Simulation summary

Within BEEF-vdW, interstitial H in Y7Pd2Au [Cmc21] is found to have a binding energy of one added H atom of 0.84 eV, a volume that one added H atom takes up of 3.6 Å³ and a change of the cell's net moment with one H atom added of -1.64 μB.

FeCo2Ni [P4/mmm] was studied in r²SCAN, where its volume equals 10.9 Å³/atom.

Within r²SCAN, a neutral vacancy on the O sublattice (v_O) in KMg2V4Si8O24 [P2, monoclinic] is found to have a change of the net moment by a vacancy of 1.88 μB.

Within r2SCAN+U, Sr8CoMn7Se8O48 [P312, trigonal] is found to have a volume of 12.5 Å³/atom.

Within r²SCAN, Os4GeSi3 [R3] is found to have a net magnetic moment of 0.00 μB/atom.

the (010) BiGaSe3 surface [Ama2, orthorhombic] was studied in r2SCAN+rVV10, where its surface energy equals 0.11 J/m2.

Within HSEsol, EuZn7Ni8(CN)32 [I-42m, tetragonal] is found to have a volume of 18.4 Å³/atom.

the (001) ordered W0.5Mo0.5O3 surface [P21/c, monoclinic] was studied in HSE06, as a correction to r2SCAN+rVV10, where its ionisation energy by HSE06 equals 9.45 eV and its electron affinity by HSE06 at the most stable face equals 7.17 eV.

Within r2SCAN+rVV10, RbBaBiTeO6 [F-43m, cubic] is found to have a density of 7.14 g/cm³, an energy above competing phases of -8 meV/atom and a cohesive energy of 4.38 eV/atom.

Within HSE, beta-HgS is found to have a theoretical band gap of 0.39 eV. Experiment gives HgS (F-43m) an optical gap of 0.54 eV (film, absorption edge from transmission and reflection).

Within r2SCAN+rVV10, the (0001) ZrOSe surface [R-3m, rhombohedral] is found to have a surface energy of 0.17 J/m2.

A neutral vacancy on the Al sublattice (V_Al) in TaPtAl [Imma, orthorhombic] was studied in r²SCAN, where its change of the net moment by a vacancy equals 0.73 μB.

Within r²SCAN, V5Ni6Sn6 [Cm, monoclinic] (remark: the magnetic order is undecided) is found to have a net magnetic moment of 0.06 μB/atom.

Within HSE, HgZnAs4 [P21/c] is found to have a theoretical band gap of 0.48 eV.

Within r²SCAN, the (2-23) Ag8CdAl6TcF32 surface [P-1, triclinic] is found to have a surface energy of 0.47 J/m2.

Ca15Zn4BeO20 [P1] was studied in r2SCANh (remark: without LO-TO splitting), where its highest zone-center phonon frequency equals 836 cm-1.

A neutral vacancy on the Te sublattice (V_Te) in Sr5Bi2Te2 [R-3m, rhombohedral] was studied in r2SCAN+rVV10, where its change of the net moment by a vacancy equals 0.00 μB.

Within r2SCAN+U, CuBeAlO4 [Pnma, orthorhombic] is found to have a shear modulus of 136 GPa and a Young's modulus of 337 GPa.

CaMnO2 [R-3m] was studied in r²SCAN, where its density equals 4.33 g/cm³, its energy above competing phases equals 50 meV/atom and its cohesive energy equals 5.26 eV/atom.

TeSe2 [P-3m1, trigonal] was studied in r2SCAN+rVV10, where its net magnetic moment equals 0.00 μB/atom.

Lu2Sc3O7 [C2/m, monoclinic] was studied in GGA-PBEsol, where its volume equals 11.3 Å³/atom.

ordered Pt3In0.5Al0.5 [P4/mmm, tetragonal] was studied in r2SCAN+rVV10, where its net magnetic moment equals 0.00 μB/atom.

Within r²SCAN, the (120) ZnBeSe2 surface [Pmc21, orthorhombic] is found to have a surface energy of 0.39 J/m2.

Within r2SCANh, Sr4Bi2Te [I-42d, tetragonal] is found to have a net magnetic moment of 0.00 μB/atom.

Within r²SCAN, Ag3ThO4 [Pm-3n, cubic] is found to have a shear modulus of 12 GPa and a Young's modulus of 36 GPa.

Within r2SCAN+rVV10, BPS3 [R-3, rhombohedral] is found to have a volume of 19.1 Å³/atom.

Within r²SCAN, VWSn [Cmcm, orthorhombic] is found to have a net magnetic moment of 0.42 μB/atom.

Within r2SCAN+rVV10, Hg2ScIn3Sn2S12 [C2/m, monoclinic] is found to have a bulk modulus of 57 GPa.

Within r²SCAN, Fe3Sb [Pm-3n, cubic] (elements: metals) is found to have an energy of the cheapest swap of two unlike atoms of 1.73 eV.

the (010) Sc2SiSb surface [Cmcm, orthorhombic] was studied in r²SCAN, where its surface energy equals 0.43 J/m2.

CsNb3O6 [R-3, rhombohedral] was studied in r2SCAN+rVV10, where its bulk modulus equals 84 GPa.

GeSeF2 [Pna21, orthorhombic] was studied in HSE, where its volume equals 24.9 Å³/atom.